When Sr2GaSbAs in P21/m is calculated with hybrid DFT (HSE06), the theoretical electronic band gap is 0.0 eV.

We ran r2SCAN+rVV10 on Br1 I1 Pu1 Se2 in P-1, triclinic and found that its theoretical electronic band gap is 0.5 eV.

When ZrTi3Ni2 in C2/m is calculated with DFT (r2SCAN), the theoretical electronic band gap is 0.0 eV.

When Ce3 K4 Se8 Th1 in R-3m, rhombohedral is calculated with hybrid DFT (HSE06), the theoretical electronic band gap is 0.0 eV.

We ran DFT (r2SCAN) on B4 Cr1 Dy1 in Pbam, orthorhombic (remark: 4f levels left out) and found that its theoretical electronic band gap is 0.0 eV.

We ran r2SCAN+rVV10 on C<sub>8</sub>H<sub>7</sub>Br<sub>3</sub>N<sub>2</sub>O<sub>3</sub> in P-1, triclinic and found that its theoretical electronic band gap is 3.3 eV.

When As2 Co1 O7 Zn1 in P2<sub>1</sub>/c, monoclinic is calculated with r2SCAN+U, the theoretical electronic band gap is 2.6 eV.

We ran DFT (r2SCAN) on Ag4 Ba2 In3 Zn1 in P-4m2, tetragonal and found that its theoretical electronic band gap is 0.0 eV.

When Ce1 Np5 P6 in C2/m, monoclinic is calculated with hybrid DFT (HSE06), the theoretical electronic band gap is 0.0 eV.

We ran hybrid DFT (HSE06) on FePtCl6 in C2/c and found that its theoretical electronic band gap is 2.1 eV.

When Ac2 C1 O5 in Cmcm, orthorhombic is calculated with hybrid DFT (HSE06), the theoretical electronic band gap is 5.3 eV.

We ran hybrid DFT (HSE06) on CuAu in I41/amd and found that its theoretical electronic band gap is 0.0 eV.

When Ga2 Ni1 Zr1 in I4mm, tetragonal is calculated with DFT (r2SCAN), the theoretical electronic band gap is 0.0 eV.

When Co1 F1 Na2 O4 P1 in Pbcn, orthorhombic is calculated with hybrid DFT (HSE06), the theoretical electronic band gap is 4.9 eV.

When Mo2 O11 P3 in C2, monoclinic is calculated with hybrid DFT (HSE06), the theoretical electronic band gap is 1.4 eV.

We ran hybrid DFT (HSE06) on Ce1 La1 O2 Se1 in P3m1, trigonal and found that its theoretical electronic band gap is 2.6 eV.

We ran hybrid DFT (HSE06) on Br4 Na1 U1 in C2/m, monoclinic and found that its theoretical electronic band gap is 2.0 eV.

When Au3 Cu3 Pt2 in Immm, orthorhombic is calculated with hybrid DFT (HSE06), the theoretical electronic band gap is 0.0 eV.

We ran hybrid DFT (HSE06) on Ca1 O6 Ru2 in P-31m, trigonal and found that its theoretical electronic band gap is 2.4 eV.

When Na3 Pu1 S4 in P2/c, monoclinic is calculated with hybrid DFT (HSE06), the theoretical electronic band gap is 0.8 eV.

We ran hybrid DFT (HSE06) on Ag2 O4 Sc1 in C2/c, monoclinic and found that its theoretical electronic band gap is 1.5 eV.

We ran hybrid DFT (HSE06) on Rb2Li2CeTe4 in C2/m and found that its theoretical electronic band gap is 1.3 eV.

When Al5 Cu1 Te8 in C2, monoclinic is calculated with hybrid DFT (HSE06), the theoretical electronic band gap is 1.6 eV.

When IrBrCl2 in Cm is calculated with hybrid DFT (HSE06), the theoretical electronic band gap is 3.1 eV.

We ran DFT (r2SCAN) on La2 Pt4 Zn5 in Fmmm, orthorhombic and found that its theoretical electronic band gap is 0.0 eV.

We ran hybrid DFT (HSE06) on beta-InSe in P63/mmc and found that its theoretical electronic band gap is 1.2 eV. In the lab, it shows a band gap of 1.34 eV (12 K, photoluminescence).

We ran hybrid DFT (HSE06) on Co1 Ir1 Ni1 in C2/m, monoclinic and found that its theoretical electronic band gap is 0.0 eV.

We ran hybrid DFT (HSE06) on P1 Sr1 Zn1 in Pnma, orthorhombic and found that its theoretical electronic band gap is 0.0 eV.

We ran hybrid DFT (HSE06) on Mo1 O6 Pa1 Zr1 in P-31c, trigonal and found that its theoretical electronic band gap is 3.0 eV.

When CrBO3 in R-3c is calculated with GW (G₀W₀@r2SCAN), the theoretical electronic band gap is 3.9 eV.

We ran hybrid DFT (HSE06) on Ag2 Ni2 O5 in Fmmm, orthorhombic and found that its theoretical electronic band gap is 0.0 eV.

When MgCrV(PO4)2(OH)2 in P-1 is calculated with hybrid DFT (HSE06), the theoretical electronic band gap is 3.3 eV.